RPBE run on Th₂Ge [I4/mcm, tetragonal], (110) slab finished: hydrogen adsorption energy calculated with the RPBE functional = -0.63 eV, ΔE_OH* (RPBE) = -1.95 eV, E_ads(H) − E_ads(OH) (RPBE) = 1.33 eV
RPBE run on Ca3LaPd4 [P4/mmm], (001) surface, slab: large finished: sulfur adsorption energy calculated with the RPBE functional = -3.00 eV
r2SCAN run on IrAs₃ [Im-3, cubic], (310) slab (remark: may be polar) finished: surface energy = 1.43 J m⁻²
r2SCAN+rVV10 run on HfTe₅ [Cmcm, orthorhombic] finished: net magnetic moment μ = 0.00 μB/atom
r2SCAN run on Ca₇MgPt₂₄O₄₈ [Cmmm, orthorhombic] finished: bulk modulus B = 208 GPa
HSE06 run on Ag₂ZnSiO₄ [I-4, tetragonal] finished: mean atomic volume = 13.1 Å3/atom [expt.: Ag2ZnSiO4 (Pc): volume = 12.98 Å³/atom (diffraction)]
r2SCAN+D4 run on PrTeSe₂ [Cmcm, orthorhombic] finished: bulk modulus B = 46 GPa
r2SCAN run on Ba₈Sr₇TcO₂(O₂)₁₅ [P1, triclinic] (remark: the magnetic order is undecided) finished: maximum local moment m_max = 1.37 Bohr magnetons, magnetization = 0.05 T, lowest energy among non-FM spin configurations, referenced to FM = 0.0 meV per magnetic atom
r2SCAN run on Cu₃Ag₂ [P4/nmm, tetragonal] finished: net magnetic moment μ = 0.00 μB/atom
r2SCAN run on Pd₅Hg₃ [Cmmm, orthorhombic] finished: bulk modulus B = 139 GPa
r2SCAN+rVV10 run on Hf3ZnN [Cmcm] finished: bulk modulus B = 166 GPa
HSE06 run on Ba₃Ga₂N₄ [Pnna, orthorhombic] finished: calculated smallest direct gap = 2.79 eV, bandgap calculated with spin–orbit coupling (SOC) = 2.67 eV
r2SCAN run on RuRh2 [Amm2] finished: mass density = 12.45 g/cm^3, energy relative to competing phases = 22 meV per atom, energy of cohesion = 5.71 eV per atom, D(EF) = 0.92 per eV per atom
r2SCAN run on Nb₁₂InSn₃ [Pmmm, orthorhombic], species: O2 finished: energy released on O₂ uptake = 8.76 eV per molecule, gravimetric O₂ uptake in the first step = 2.6 %
r2SCAN+rVV10 run on Cd(SH)Br [P63mc] finished: mass density = 4.34 g/cm^3, energy relative to competing phases = 13 meV per atom, energy of cohesion = 2.70 eV per atom
r2SCAN run on Na4UMo4O16 [I41/a] finished: negative of the relaxation volume of the lowest-energy Na vacancy = 7.2 Å3, change in net cell magnetisation due to a single neutral Na vacancy = 0.03 Bohr magnetons
r2SCAN run on AgHf₁₄ZrO₃₂ [P1, triclinic] (remark: the magnetic order is undecided) finished: net magnetic moment μ = 0.02 μB/atom
r2SCAN run on Mo₃Mn₃B₄ [Amm2, orthorhombic] (remark: the magnetic order is undecided) finished: net magnetic moment μ = 0.00 μB/atom
HSE06 run on Li₇NbO₆ [P1, triclinic] finished: mean atomic volume = 8.9 Å3/atom
r2SCAN+rVV10 run on MgNbO₄ [P-1, triclinic], (010) slab finished: semilocal EA = 2.28 eV, ionization potential (semilocal DFT) = 5.77 eV
r2SCAN run on Gd3Rh2Tl3 [P-62m], (20-21) surface finished: surface energy = 0.96 J m⁻²
r2SCAN run on NdNiGe₂ [Cmcm, orthorhombic] finished: mean atomic volume = 18.5 Å3/atom
r2SCAN run on ScB3O6 [Ibam] finished: bulk modulus B = 166 GPa
the study of a defect (r2SCAN+rVV10, against HSE06's band edges) run on Hg₄BeSe₅ [I-4, tetragonal], lithium interstitial finished: defect formation energy at mid-gap under the most favorable growth conditions = -0.01 eV, energy to form the interstitial from its elemental reservoir at a mid-gap Fermi level = -1.89 eV